optB88-vdW run on beta-BiI (C2/m), -0.5% biaxial strain in the (100) plane finished: theoretical direct gap E_g,dir = 0.630 eV; vs measured: unstrained BiI (C2/m): band gap = 0.09 eV (ARPES)
mBJ run on ordered MnZr0.5Ti0.5O3 (R3) finished: theoretical direct gap E_g,dir = 2.214 eV
DFT-PBEsol run on NaBe2BO3F2 (R32), under 5 GPa pressure finished: theoretical direct gap E_g,dir = 6.788 eV
HSE06@PBE run on magnesium chloride (MgCl2) (P4_2/mnm) finished: theoretical direct gap E_g,dir = 5.959 eV; vs measured: MgCl2 (R-3m): band gap = 9.2 eV
DFT-PBEsol run on La4Hf3O12 (R-3) finished: theoretical direct gap E_g,dir = 4.247 eV
SCAN run on BaSiCO (P3m1) (remark: doubtful: the gap is so narrow that the bands may be crossed or inverted) finished: theoretical direct gap E_g,dir = 0.639 eV
HSE06@PBE run on Y2GeSiO7 (Cm), +1.5% equibiaxial strain in (010), other strain components zero finished: theoretical direct gap E_g,dir = 6.015 eV
DFT-r2SCAN run on NaLiTa2O6 (R32) finished: theoretical direct gap E_g,dir = 3.596 eV
HSE06@PBE run on monoclinic zirconia finished: theoretical direct gap E_g,dir = 5.630 eV; vs measured: smallest direct gap = 5.3 eV (monoclinic, electron energy loss spectroscopy)
PBE0 run on rock-salt cesium bromide finished: theoretical direct gap E_g,dir = 6.220 eV; vs measured: CsBr (Pm-3m): band gap = 7.3 eV
GW (G0W0@PBE) run on w-boron nitride (P6_3mc), (0001)-plane biaxial strain: -3% finished: theoretical direct gap E_g,dir = 9.970 eV; vs measured: BN (hexagonal (layered), P63/mmc): smallest direct gap = 6.42 eV (film, 300 K, photocurrent excitation spectroscopy)
HSE06@PBE run on ordered PbTe0.5S2.5 (C2/c) finished: theoretical direct gap E_g,dir = 1.278 eV
AM05 run on CaFCl (F-43m) finished: theoretical direct gap E_g,dir = 6.163 eV
HSEsol run on Pb2SnTiO6 (P4mm), -1% biaxial strain in the (001) plane finished: theoretical direct gap E_g,dir = 3.393 eV
HSE06@PBE run on ordered In0.75Al0.25N (C2/m), [010] axis strained by +2%, remaining dimensions unchanged finished: theoretical direct gap E_g,dir = 1.432 eV
DFT-PBE run on ordered YSc0.5In0.5N2 (I4/mmm), (110)-plane biaxial strain: +2% finished: theoretical direct gap E_g,dir = 0.150 eV